BiTiSr$_2$Se$_6$ in R-3, no. 148 was studied in N12-SX, where its calculated band gap equals 0.00 eV.
Within GW (G0W0@PBE), Ba2TiSnO6 in P4/mmm is found to have a calculated band gap of 3.40 eV.
SnTi$_4$S$_{10}$ in C2/m, no. 12 ((001) biaxial strain, ε = +3.6%) was studied in B3LYP, where its calculated band gap equals 1.37 eV.
Mg$_4$SSe$_2$Te in C2, no. 5 was studied in HSE06, where its calculated band gap equals 3.23 eV.
Within HSE06, Pb$_2$ZnBeAs$_4$ in I-42m, no. 121 (constrained to the BeZnSn$_2$As$_4$ lattice) is found to have a calculated band gap of 0.00 eV.
TiReSe2Te2 in C2/m was studied in LDA, where its calculated band gap equals 0.00 eV.
Hg$_3$CdZnS$_2$Te$_3$ in Pm, no. 6 ((001) in-plane biaxial strain of +1%, no out-of-plane cell relaxation) was studied in PBEsol, where its calculated band gap equals 0.00 eV.
Within HSE06, PtCo$_2$ in Cmcm, no. 63 (uniaxially strained by -1.2% along [100]) is found to have a calculated band gap of 0.00 eV.
silicon tetrahydride in C2/c, no. 15 was studied in HSE06+D3(BJ), where its calculated band gap equals 7.21 eV.
V$_2$MgO$_5$ in Cmcm, no. 63 was studied in B3PW91, where its calculated band gap equals 3.54 eV.
Sn$_2$LiCl$_5$ in P1, no. 1 ((001) biaxial strain, ε = +2%) was studied in HSE06, where its calculated band gap equals 3.25 eV.
ReSTe in F-43m, no. 216 ((111) biaxial strain, ε = +3%) was studied in revM06 (remark: doubtful: the step to a band edge, which was taken from another method's bands, may not hold here), where its calculated band gap equals 1.38 eV.
NiMnPd$_6$S$_8$ in P2/m, no. 10 (+1% strain along [100], no Poisson relaxation) was studied in BEEF-vdW, where its calculated band gap equals 0.00 eV.
Within LDA, Zr$_2$Hf$_2$S$_5$Te$_3$ in Pm, no. 6 is found to have a calculated band gap of 0.00 eV.
Within PBEsol, Al$_2$Ga$_4$PSb$_5$ in P3m1, no. 156 (+2.25% strain along [1-100], no Poisson relaxation) is found to have a calculated band gap of 0.00 eV.
Within r2SCAN+rVV10, Al$_4$GaAs$_5$ in I-4m2, no. 119 (+2% strain along [110], no Poisson relaxation) is found to have a calculated band gap of 1.69 eV.
Within PBEsol+DMFT, Pd$_2$BaO$_3$ in Cmmm, no. 65 (constrained to the BaCu$_2$O$_3$ lattice) is found to have a calculated band gap of 0.00 eV.
Ag$_2$CaBaAs$_2$ in P-3m1, no. 164 was studied in rSCAN, where its calculated band gap equals 0.18 eV.
Within r2SCAN, ScNa3Cl6 in R3, no. 146 (lattice parameters set to Na3LuCl6 values) is found to have a calculated band gap of 4.56 eV.
RbCsO$_2$ in C2, no. 5 (C2 configuration, 62% heteroatomic pairs) was studied in DD-r2SCANH, where its calculated band gap equals 4.82 eV.
BaCaTi2O6 in P4/mmm was studied in v2-sregTM, where its calculated band gap equals 1.99 eV.
Within HSE06, dibismuth tetroxide in C2/c, no. 15 is found to have a calculated band gap of 2.51 eV. Experimentally, it has a band gap of 2.0 eV (powder).
Nb6Mg3Ag in Amm2 (on the lattice of Nb6AgHg3) was studied in HSEsol+SOC, where its calculated band gap equals 0.00 eV.
Within LDA, RbAg3I6 in Cmmm (at 3 GPa) is found to have a calculated band gap of 0.00 eV.